DFT results

Q: What does DFT-PBEsol give for BaSb3Te4 (space group Pm-3m, No. 221)?
A: The V/N is 33 Å³ per atom.

Task: estimate the r²SCAN+U result for Ca2NiO4 (calcium nickel oxide) (space group Pbam, No. 55).
Answer: magnetic moment 0.0 μ_B/atom

Task: estimate the anisotropic Eliashberg theory in r²SCAN result for YRh3B2 (yttrium rhodium boride) (space group P6/mmm, No. 191).
Answer: r2SCAN superconducting critical temperature from the anisotropic Eliashberg equations 5.6 K

Task: estimate the an optimally tuned hybrid with spin-orbit coupling result for defect chalcopyrite Ga2ZnSe4 (space group I-4, No. 82).
Answer: calculated VBM–CBM gap 2.8 eV
As measured, it has a band gap of 2.2 eV (defect chalcopyrite, 298 K, approximate).

Q: What does DFT (r2SCAN) give for BiTaO4 (bismuth tantalum oxide) (space group C2/c, No. 15)?
A: The calculated VBM–CBM gap is 3.2 eV.
Measurements on BiTaO4 (phase not stated) find a band gap of 2.6 eV.

Task: estimate the hybrid DFT (HSE06) result for Zr3Pd4As4 (zirconium palladium arsenide) (space group P-43m, No. 215).
Answer: calculated minimum direct energy gap 1.18 eV

Task: estimate the DFT (r2SCAN) result for YPbH2 (space group P63/mmc).
Answer: magnetic moment 0.0 μ_B/atom

Task: estimate the the Bethe-Salpeter equation (on r²SCAN's bands, from HSE06's gap) result for K4SeS (space group P4/mmm) (gap: HSE06).
Answer: E_opt (lowest bright exciton, band gap from HSE06) 2.65 eV

Task: estimate the DFT (r2SCAN) result for BaPtSi3 (space group I4mm).
Answer: density 7.01 g/cm³, energy above the convex hull of competing phases 14 meV per atom, energy of cohesion 4.99 eV atom⁻¹ and D(EF) 0.33 per eV per atom

Task: estimate the r²SCAN+rVV10 result for Ac2ScAlO6 (actinium scandium aluminum oxide) (space group Fm-3m, No. 225).
Answer: V/N 12 Å³ per atom

Task: estimate the r²SCAN+rVV10 result for MnSbTe2Br (space group P3m1, No. 156).
Answer: electron effective mass for density of states calculations 0.95 m_e, minimum directional electron effective mass 0.25 m_e, m*e along the heaviest axis 2.08 m_e, splitting between the lowest and next conduction bands at the conduction band minimum 0.28 eV, valence-band DOS effective mass 3.31 m_e and smallest principal effective mass of holes 0.53 m_e

Q: What does DFT (r2SCAN) give for W4Os (space group I4/m)?
A: The density is 19.72 g/cm³, the energy above the convex hull of competing phases is 146 meV per atom, the energy of cohesion is 7.87 eV atom⁻¹ and the D(EF) is 0.77 per eV per atom.

Q: What does DFT (r2SCAN) give for NaBeAs (sodium beryllium arsenide) (space group P6_3/mmc, No. 194)?
A: The magnetic moment is 0.0 μ_B/atom.

Task: estimate the r²SCAN+rVV10 result for PdTe (space group R-3m).
Answer: magnetic moment 0.0 μ_B/atom

Task: estimate the isotropic Eliashberg theory in r²SCAN result for the Ca-Ag-Al compound Ca3AgAl5 (space group P-3m1, No. 164).
Answer: superconducting critical temperature Tc (isotropic Migdal–Eliashberg, r2SCAN) 0.2 K

Task: estimate the PBEsol, at 300 K with vibrations result for BaSi (barium silicide) (space group Cmcm, No. 63).
Answer: atomic volume at 300 K with phonon contributions (PBEsol) 30.45 Å³ per atom
Experiment gives BaSi (Cmcm) a volume of 30.97 Å³/atom (diffraction).

Task: estimate the DFT (r2SCAN) result for Ca2WO5 (space group Pna21).
Answer: ε(0) 27

Task: estimate the DFT-PBEsol result for Y2CuSi3 (yttrium copper silicide) (space group Imm2, No. 44).
Answer: magnetic moment 0.0 μ_B/atom

Q: What does DFT (r2SCAN) give for K2SeO3 (space group P-3, No. 147)?
A: The magnetic moment is 0.0 μ_B/atom.

Task: estimate the r²SCAN, averaged at 300 K result for YGaGeO5 (space group Pbam).
Answer: ⟨mh*⟩ 5.96 m_e

Q: What does DD-r²SCANH with spin-orbit coupling give for cubic TiBaO3 (space group Pm-3m, No. 221)?
A: The DD-r²SCANH direct–fundamental gap difference Eg,dir − Eg is 0.03 eV.

Q: What does DFT (r2SCAN) give for β-UCdO4 (temperature: 600, doping: 20)?
A: The inertial (conductivity) effective mass at 600 K with 10²⁰ electrons/cm³ is 13.54 m_e, the Nv*K* for electrons (n = 10²⁰ cm⁻³, T = 600 K) is 0.3, the n-type PF_max (best axis, 600 K, τ = 10 fs) is 29.5 μW/(cm K²), the p-type conductivity mass at 600 K and a doping level of 10²⁰ cm⁻³ is 6.15 m_e, the Fermi surface complexity factor at 600 K for a hole concentration of 10²⁰ cm⁻³ is 1.0 and the best-axis power factor S²σ at optimal hole doping at 600 K for a relaxation time of 10 fs is 45.9 μW/(cm K²).

Q: What does DFT (r2SCAN) give for BiWAsO6 (space group Pc)?
A: The density is 7.57 g/cm³ and the energy of cohesion is 5.13 eV atom⁻¹.

Q: What does hybrid DFT (HSE06) give for KCdCO3F (space group P-6m2, No. 187)?
A: The calculated minimum direct energy gap is 3.84 eV.
Measurements on it find an optical gap of 5.46 eV (powder, UV-vis diffuse reflectance).

Q: What does r²SCAN+rVV10 give for CaBaNI (space group R-3m, No. 166)?
A: The magnetic moment is 0.0 μ_B/atom.

Q: What does r²SCAN, Reuss's bound at 300 K give for BeNa12Te3F8 (space group I-43m, No. 217)?
A: The r2SCAN Reuss-averaged bulk modulus at 300 K is 32.3 GPa.

Q: What does HSE06+D3 give for KCdSb (potassium cadmium antimonide) (space group Pnma, No. 62)?
A: The magnetic moment is 0.0 μ_B/atom.

Task: estimate the HSE06+D3 result for Zn2SeIBr (space group P42mc).
Answer: V/N 28 Å³ per atom

Q: What does DFT-PBEsol give for CaZrTa2N4 (space group P-3m1)?
A: The V/N is 11 Å³ per atom.

Q: What does hybrid DFT (HSE06) give for LaTlGeCl6 (space group P3, No. 143)?
A: The calculated minimum direct energy gap is 4.20 eV.

Task: estimate the DFT (r2SCAN) result for Sr4Zr3(CN2)10 (space group P21212).
Answer: density 2.81 g/cm³, energy above the convex hull of competing phases 23 meV per atom and energy of cohesion 6.07 eV atom⁻¹

Task: estimate the a calculation of effective masses (r²SCAN on HSE06+D3's structure, without spin-orbit coupling) result for TaSe2Br2 (space group C2/m, No. 12).
Answer: ⟨mh*⟩ 1.53 m_e, electron effective mass for density of states calculations 3.30 m_e, smallest principal electron effective mass from r2SCAN 0.21 m_e, m*e along the heaviest axis 6.19 m_e, splitting between the lowest and next conduction bands at the conduction band minimum 1.52 eV and valence-band DOS effective mass 2.89 m_e